DFT results

CsNaPdI2Br4 [I-4m2], at 1.5 GPa by PET-OMAD-S+D3(BJ) (machine-learned potential) => average volume per atom 29 A^3/atom
ZnMg2O3 [C2/m] by rigid-ion Morse (force field) => average volume per atom 9 A^3/atom
Al11AgV4 [P4mm] by PBE => average volume per atom 15 A^3/atom
ZrVSiGe [Pmm2], at 2.5 GPa by PET-MAD-S 1.6 (machine-learned potential) => average volume per atom 16 A^3/atom
LiCs2SbI6 [Fm-3m] by PBEsol => average volume per atom 41 A^3/atom
IrCo3 [Cmc21], +0.8% biaxial strain in the (001) plane by PBE => average volume per atom 12 A^3/atom
beta-YPS by PBE => average volume per atom 13 A^3/atom [experimental value: volume = 12.92 Å³/atom (280 K, diffraction)]
NaCl-type tin antimonide, (001) in-plane biaxial strain of +2.4% by r²SCAN+rVV10 => average volume per atom 30 A^3/atom [experimental value: unstrained SnSb (Fm-3m): volume = 28.79 Å³/atom (diffraction)]
WTeO3Se3 [Cmm2], at 2 GPa by LDA => average volume per atom 24 A^3/atom
InBN2 [P3m1] by PBEsol => average volume per atom 11 A^3/atom
PdLi [R-3m] by WC => average volume per atom 14 A^3/atom [experimental value: PdLi (P-6m2): volume = 13.85 Å³/atom (diffraction)]
Pb2SnTiO6 [P4mm] by SevenNet-l3i5 (machine-learned potential) => average volume per atom 14 A^3/atom